Calculated properties

crystal; symmetry; system; theory; remark; volume per atom [Å^3/atom]; measured
AlZnRhIr; P-43m, No. 215; -; PET-OMAD-S (machine-learned potential); -; 13; -
In8CuAuNi2; P422, No. 89; -; hybrid DFT (HSE06); -; 20; -
C5H10N2Se2; C2/c; -; rVV10; -; 10; -
Ga2AlAs3; Cmc21; -1% uniaxial strain along [100]; hybrid DFT (HSE06); -; 23; -
SiO2 (silica); P6322, No. 182; -2% uniaxial strain parallel to [1-100]; hybrid DFT (HSE06); -; 16; unstrained SiO2 (P3221): volume 12.56 Å³/atom (diffraction)
Au3Pt4Cr; I4/mmm, No. 139; -; PET-OMat-S (machine-learned potential); -; 16; -
Ba2SrWO6; C2/m; +2.25% biaxial strain in the (010) plane; DFT (r2SCAN); -; 16; -
AsSe (arsenic monoselenide); P21/c, No. 14; -; rev-vdW-DF2; -; 26; volume 26.63 Å³/atom (diffraction)
ordered RuSi0.5Ge0.5; P21, No. 4; -; hybrid DFT (HSE06); -; 13; -
Li3SeH; Pm-3m, No. 221; under biaxial strain of +1% in the (111) plane; hybrid DFT (HSE06); -; 12; -
Ni3Mg2Si; R-3m, No. 166; -; TM; -; 13; -
MnFeGe; Pmmn; +2.4% biaxial strain in the (001) plane; DFT-LDA; -; 12; -
SiIBr2; C2/m, No. 12; -; HSE06+D3; -; 41; -
Pt3HgMgSi; R3m, No. 160; -; hybrid DFT (HSE06); -; 16; -
GaSc3; I4/mmm, No. 139; -; rMS-RPBEl; -; 22; -
BiTlNaCs; R3m, No. 160; -; r2SCAN+D4; -; 41; -
VMoNi8; P4/m; -; HSEsol; -; 11; -
Ta3TiSSe7; Pm, No. 6; -; rev-vdW-DF2; -; 22; -
ordered PbS0.5Te0.5; Fddd, No. 70; I-4m2 site ordering; DFT (PBEsol); doubtful: it relaxed to a cell whose proportions differ from the given one's by over 8%; 30; -
In2Ga3As4Sb; I-4m2; -; DFT (PBEsol); -; 26; -
PdNi2Co3FeMn; C2/m, No. 12; -; DFT (PBEsol); -; 11; -
Cd3PtGa3Ge2; P-62m; -; DFT (PBEsol); -; 19; -
Co3IrZr2; R-3m, No. 166; -; DFT (r2SCAN); -; 14; -
AlCo3Pt; Imm2, No. 44; -; optPBE-vdW; -; 13; -
In3P2Sb; I4/mmm, No. 139; P = 3 GPa; hybrid DFT (HSE06); -; 22; -
In3TeSeS2; P1, No. 1; -; PET-MAD-S 1.6 (machine-learned potential); -; 25; -
C4H9N7; P21/m; at 6 GPa; rVV10; -; 7; C4H9N7 (P21/m) at ambient pressure: volume 9.42 Å³/atom (273 K, diffraction)
cubic LaTiO3; Pm-3m; -; DFT (r2SCAN); -; 12; volume 12.05 Å³/atom (diffraction)
Al2PtIrMg4; P-6m2, No. 187; under biaxial strain of -1% in the (0001) plane; DFT (r2SCAN); -; 17; -
BaZn2Si; R3m; -; DFT (PBEsol); -; 23; -
NiZrGe; P4/nmm, No. 129; P = 15 GPa; PET-OMAD-S (machine-learned potential); -; 14; -
Au4Pd3Hf2; C2/m, No. 12; +0.8% uniaxial strain parallel to [010]; DFT (r2SCAN); -; 17; -